DFT results

Compound; Symmetry; Case; experiment; Theory; Remark; Result
VMgO3; Cmcm; (010) biaxial strain, ε∥ = -3%, ε⊥ = 0; -; OFR2; -; "largest spin moment on one atom 0.982 μB; median energy of the optical transitions 7.088 eV"
HgZnSeTe; Pmn21; +0.5% uniaxial strain along [100]; -; DFT (PBEsol); -; "density of states within about 0.2 eV of the Fermi level 0.020 states/eV per atom; energy relative to the unstrained cell 0.090 meV/atom; uniaxial stress, positive in tension 0.243 GPa"
C6N6O3; P21; (001) biaxial strain, ε = +1.5%; -; HSE06+D3(BJ); -; calculated band gap 3.78 eV
β-manganese pyrovanadate; C2/m; (001) biaxial strain, ε = -1.6%; "Mn2V2O7 (beta, monoclinic, C2/m): a = 6.713, b = 8.725, c = 4.969 Å (diffraction, on the paper's own axes); unstrained Mn2V2O7 (thortveitite type, C2/m): density 3.79 g/cm³ (pycnometry)"; HSE06 hybrid DFT; -; "lattice constant a 6.649 Å; lattice constant b 8.585 Å; lattice constant c 5.005 Å; density 3.864 g/cm³; mean distance to the nearest neighbour 1.770 Å; shortest distance from Mn to its first shell of neighbours 2.104 Å"
vanadium digermanide; I4/mmm; -; -; SCAN; -; "density of states within about 0.2 eV of the Fermi level 0.415 states/eV per atom; mean Fermi velocity 5.116 10⁵ m/s"
Ga4Zn2ZrHf; I4/mmm; (110) biaxial strain, ε = -0.5%; -; DFT (PBEsol); -; volume 16.0 Å³/atom
Sn2IrLa; Cmcm; cell parameters taken from LaIrGa2; -; HISS; -; calculated band gap 0.00 eV
BiPd2Y; Pm-3m; -; -; SevenNet-0 (machine-learned potential); -; "shear modulus (Hill average) 16.14 GPa; Young's modulus (Hill average) 45.64 GPa; highest zone-centre vibration of the computed cell 187.4 cm⁻¹; energy relative to the Fm-3m order 130.4 meV/atom; Poisson's ratio (Hill average) 0.414"
Cu5MnP; P4/mmm; -; -; MACE-MPA-0 (machine-learned potential); -; "shear modulus (Hill average) 43.89 GPa; Young's modulus (Hill average) 117.8 GPa; elastic constant C11 164.3 GPa; elastic constant C12 95.26 GPa; elastic constant C13 108.5 GPa; elastic constant C33 161.8 GPa"
RuIrMnTi; P42/mmc; -; -; MS1; -; volume 14.0 Å³/atom
Sc2S2Se; R3m; -; -; rev-vdW-DF2; doubtful; mean electron effective mass 0.60 m_e
CdHgZn2Te4; Pm; -2.4% biaxial strain in the (001) plane; -; PET-OMat-S (machine-learned potential); -; "energy relative to the unstrained cell 7.996 meV/atom; mean in-plane stress, positive in tension -1.635 GPa"
Ag2B2SSe3; P1; P1 atomic arrangement with 42% mixed pairs; -; DFT (PBEsol); -; energy relative to the C2 order with 50% unlike pairs 2.423 meV/atom
C2I4O2Pt2; C2/c; (010) biaxial strain, ε∥ = +1.6%, ε⊥ = 0; -; rVV10; doubtful; mean electron effective mass 1.54 m_e
SnZrSSe3; Cm; (100) biaxial strain, ε = -0.8%; -; HSE06+D3(BJ); doubtful; calculated smallest direct gap 0.757 eV
Ir2NpSi2; P4/nmm; +2.25% [001] uniaxial strain; -; r2SCAN+SOC; not the ground state; net magnetic moment 0.67 μB/atom